At the HSE06 hybrid DFT level, rhombohedral RbAgF$_{6}$ (space group R-3m) (at a pressure of 1.5 GPa) shows a theoretical energy band gap of 3.51 eV.
At the HSE06 hybrid DFT level, SrMo2Si2C (space group P4/mmm) shows a theoretical energy band gap of 0.00 eV.
According to r²SCAN+SOC, tetragonal AgPdSn$_{2}$ (space group P4/mmm) has a theoretical energy band gap of 0.00 eV.
According to DFT-LDA, hexagonal ordered Sr$_{0.5}$Ca$_{0.5}$As (space group P-6m2) has a theoretical energy band gap of 0.00 eV.
According to HSE06 hybrid DFT, tetragonal Ti$_{2}$MoCu (space group P4/mmm) has a theoretical energy band gap of 0.00 eV.
Experiment gives GaAl2N3 (alloy, P63mc) a band gap of 4.87 eV (film, optical transmittance and reflectance). According to B1WC, trigonal GaAl$_{2}$N$_{3}$ (space group P-3m1) (+2% strain along [11-20], no Poisson relaxation) has a theoretical energy band gap of 3.88 eV.
According to RS-DDH, triclinic HgGaBr$_{4}$ (space group P-1) (lattice fixed to that of HgGaCl$_{4}$) has a theoretical energy band gap of 3.74 eV.
According to rSCAN, rhombohedral LiPbNO (space group R3m) has a theoretical energy band gap of 0.18 eV.
At the BEEF-vdW level, cubic TiRuCoGa (space group F-43m) (at a pressure of 4 GPa) shows a theoretical energy band gap of 0.00 eV.
According to WC, cubic Cs$_{2}$Se (cesium selenide) (space group Fm-3m) (lattice fixed to that of Cs$_{2}$S) has a theoretical energy band gap of 2.21 eV.
At the HSE06 hybrid DFT level, Ba2IrAgN (space group P4/mmm) shows a theoretical energy band gap of 0.00 eV.
Experiment gives unstrained CuInSe2 (I-42d) a band gap of 1.05 eV (optical absorption). At the DFT-LDA level, chalcopyrite CuInSe2 (space group I-42d) (+1.6% uniaxial strain along [110]) shows a theoretical energy band gap of 0.00 eV.
According to MN15-L, MgCdZnO3 (space group P3m1) has a theoretical energy band gap of 0.91 eV.
According to LAK, tetragonal ordered Hf$_{0.5}$Zr$_{0.5}$Cu (space group P4mm) has a theoretical energy band gap of 0.00 eV.
At the DD-RSH-CAM level, HfTi2SiC4 (space group P3m1) (-0.8% biaxial strain in the (0001) plane) shows a theoretical energy band gap of 1.18 eV.
When LiInSe2 (Pna21) is measured, the band gap is 2.83 eV (298 K). At the r²SCAN+D3(BJ)-ATM level, chalcopyrite lithium indium diselenide shows a theoretical energy band gap of 2.16 eV.
According to HISS, hexagonal Ta$_{2}$Ru$_{2}$VN$_{5}$ (space group P-6m2) has a theoretical energy band gap of 0.00 eV.
According to r²SCAN+SOC, tetragonal AuZn$_{2}$Al (space group I-4m2) (lattice fixed to that of CuZn$_{2}$Al) has a theoretical energy band gap of 0.00 eV.
According to rev-vdW-DF2, tetragonal BaZnSnSi$_{2}$ (space group I-4m2) (lattice fixed to that of BaZnAlSi$_{2}$) has a theoretical energy band gap of 0.00 eV.
In experiments on unstrained AlP (F-43m), the band gap is 2.45 eV (300 K). According to RS-DDH, tetragonal AlP (aluminum phosphide) (space group P4$_{2}$/mnm) (ε$_{biax}$ = -1.5% in the (100) plane) has a theoretical energy band gap of 2.58 eV.
According to DSH, triclinic Sr$_{2}$B$_{2}$S$_{5}$ (space group P1) has a theoretical energy band gap of 4.84 eV.
At the HSE06 hybrid DFT level, orthorhombic SrMgZn$_{2}$HF$_{7}$ (space group Amm2) shows a theoretical energy band gap of 5.38 eV.
According to HSE06 hybrid DFT, rhombohedral ordered In$_{0.25}$Al$_{0.75}$As$_{0.5}$Sb$_{0.5}$ (space group R3m) has a theoretical energy band gap of 1.11 eV.
According to TASK, orthorhombic ordered CdSe$_{0.5}$Te$_{0.5}$ (space group Pmn2$_{1}$) has a theoretical energy band gap of 1.67 eV.
At the HSE06 hybrid DFT level, hexagonal BaCuP (space group P6$_{3}$/mmc) (remark: doubtful) shows a theoretical energy band gap of 0.39 eV.
At the optPBE-vdW level, Ti3Ir2NiZn3 (space group P-62m) (on the lattice of Ti3Ir2NiAl3) shows a theoretical energy band gap of 0.00 eV.
At the rSCAN level, cubic MgHfPtZn (space group F-43m) (ε$_{biax}$ = +0.75% in the (001) plane) shows a theoretical energy band gap of 0.00 eV.
According to DFT (PBEsol), trigonal BaAl$_{2}$SiSn (space group P3m1) has a theoretical energy band gap of 0.00 eV.
At the HSE06 hybrid DFT level, tetragonal Ta$_{4}$Rh$_{4}$Ga$_{2}$BiSb (space group I-4) shows a theoretical energy band gap of 1.41 eV.
According to HSE06 hybrid DFT, CsLiSnBr4Cl2 (space group C2) (-3% biaxial strain in the (001) plane, other dimensions held) has a theoretical energy band gap of 3.45 eV.
At the DD-PBE0 level, trigonal Sr$_{2}$TeI$_{2}$ (space group P-3m1) shows a theoretical energy band gap of 4.29 eV.
According to DFT (PBEsol), ZnY2Sc (space group P4/mmm) has a theoretical energy band gap of 0.00 eV.